| Formula | Symmetry | Case | Method | Remark | Result | experiment |
|---|---|---|---|---|---|---|
| orthorhombic TlI3 (0 0 1) | Pnma | thickness t = 9.6 Å | HSE06 | - | calculated electronic band gap 2.74 eV | - |
| ZnAgPdBa | - | (11-20) slab, about 9 Å thick, with gold in place of the outermost silver | PBEsol | - | work function 3.31 eV | - |
| Hf2PdSi2 | Immm | - | HSE06 | - | DOS within ~0.4 eV of EF 0.407 states/eV per atom | - |
| cubic Ca3BaO4 | Pm-3m | - | LDA | - | formation energy from the elements -3.09 eV per atom | - |
| rhombohedral HgNa4P2 | R-3m | - | MACE-MPA-0 (machine-learned potential) | - | mean atomic volume 26.1 Å³ per atom | volume 26.32 Å³/atom (diffraction) |
| anti-rutile Ti2N (0 0 1) | - | thickness t = 7.5 Å | r²SCAN | - | calculated electronic band gap 0.00 eV | - |
| monoclinic Ga4Mg2Ca3 | C2/m | - | LDA | doubtful: it includes the strain energy of another functional's geometry | formation energy from the elements -0.43 eV per atom | - |
| tetragonal Ti6CBi2 (1 0 1) | I4/mmm | thickness t = 4.8 Å | PBEsol | - | E_surf 1.31 J/m2 | - |
| rhombohedral PtSrBaGe (11-20) | R3m | thickness t = 4.4 Å | PBEsol | - | work function 2.82 eV | - |
| fluorite-type Al2Pt | Fm-3m | W-on-Pt substitution (W_Pt), 1/8 substitution | PBEsol | - | DOS within ~0.4 eV of EF 0.471 states/eV per atom | - |
| orthorhombic Bi3PtBa (0 1 0) | Pmn21 | thickness t = 6.5 Å | r²SCAN | - | DOS within ~0.2 eV of EF 0.710 states/eV per atom | - |
| orthorhombic CoFe2 (0 0 1) | Fmmm | thickness t = 17.8 Å | PBEsol | - | degree of spin polarisation around EF -40.97 %; maximum site-projected spin moment 2.632 μ_B | - |
| tetragonal Ti6CON | P42nm | - | HSE12s | - | calculated electronic band gap 0.00 eV | - |
| ZrSn4S2Se8 | P1 | neutral Se vacancy (site 5 of 8), 30-atom cell, from the pure elements | r2SCAN+D3(BJ) | - | defect formation enthalpy ΔHf 2.48 eV | - |
| tetragonal RhIr2Fe (1 0 0) | I4/mmm | thickness t = 3.8 Å | PET-OMat-S (machine-learned potential) | - | E_surf 2.66 J/m2 | - |
| monoclinic InSc3Li4Te8 | C2/m | - | PBEsol | - | GH 24.72 GPa; isotropic Young's modulus in the Voigt–Reuss–Hill (VRH) scheme 62.93 GPa; highest phonon frequency at q = 0 for the cell used in the calculation 315.6 1/cm; enthalpy of mixing ΔH_mix from the Pnnm end members LiScTe2 and LiInTe2 7.089 meV atom⁻¹; Poisson's ratio νH in the Hill approximation 0.273; vL (polycrystal) 3.834 km/s | - |
| monoclinic AlIn5P6 | Pm | - | r²SCAN | - | mean atomic volume 24.8 Å³ per atom | - |
| monoclinic LaBaF5 | C2/c | neutral La-on-Ba antisite defect (La_Ba), 28 atoms per supercell, pure elements as reference | r2SCAN+rVV10 | doubtful: it includes the strain energy of another functional's geometry | defect formation enthalpy ΔHf 1.82 eV | - |
| TaPd9InGa | I4/mmm | - | PBEsol | - | mean atomic volume 15.0 Å³ per atom | - |
| tetragonal Au4MnY (1 1 0) | P4/mmm | thickness t = 7.5 Å | PBEsol | doubtful | degree of spin polarisation around EF -23.59 % | - |
| Y2TaBiO8 | I-4m2 | - | PBEsol | - | calculated electronic band gap 1.71 eV | - |
| rhombohedral YK3Cl6 | R-3 | S-on-Cl substitution (S_Cl), 1/24 substitution | DD-PBE0 | - | calculated HOMO-LUMO energy gap ΔEHL 4.569 eV; total spin moment ms of the cell 1 μ_B; maximum site-projected spin moment 0.524 μ_B | - |
| orthorhombic Al3Ni4Co | Cmmm | - | SevenNet-0 (machine-learned potential) | doubtful: the cell and its end members may not have kept one structure | enthalpy of mixing ΔH_mix from the Cmmm end members Co5Al3 and Ni5Al3 29.71 meV atom⁻¹ | - |
| ZrRu6P4 | P-6m2 | neutral Ru vacancy (4-fold site), 33-atom cell, from the pure elements | MACE-MPA-0 (machine-learned potential) | - | defect formation enthalpy ΔHf 1.19 eV | - |
| rhombohedral Rh3CoTe4Br4 | R3m | - | HISS | - | directionally averaged hole effective mass (harmonic mean) 0.904 m_0 | - |
| triclinic Pt4Se5STe2 | P1 | - | BEEF-vdW | doubtful: it includes the strain energy of another functional's geometry | formation energy from the elements -0.30 eV per atom | - |
| trigonal Al7Ag2 (11-20) | P-31m | thickness t = 5.1 Å | PBEsol | - | calculated electronic band gap 0.00 eV | - |
| orthorhombic Al2Ni2Ru3Ti3 (0 1 0) | Amm2 | thickness t = 8.3 Å | r²SCAN | - | DOS within ~0.2 eV of EF 0.675 states/eV per atom | - |
| monoclinic In2PSb (0 1 0) | Cm | thickness t = 10.9 Å | HISS+SOC | - | calculated direct gap Eg,dir 1.624 eV | - |
| tetragonal BiIn2Pd8 | P4/mmm | neutral interstitial In (In_i), 33-atom simulation cell | vdW-DF2 | - | DOS within ~0.4 eV of EF 0.364 states/eV per atom | - |
| hexagonal In2Ni3 (10-11) | P63/mmc | thickness t = 8.5 Å | r²SCAN | - | E_surf 1.33 J/m2 | - |
| tetragonal AgNiZr4 (1 0 1) | P4/mcc | thickness t = 8.2 Å | WC | doubtful: it includes the strain energy of another functional's geometry | E_surf 1.88 J/m2 | - |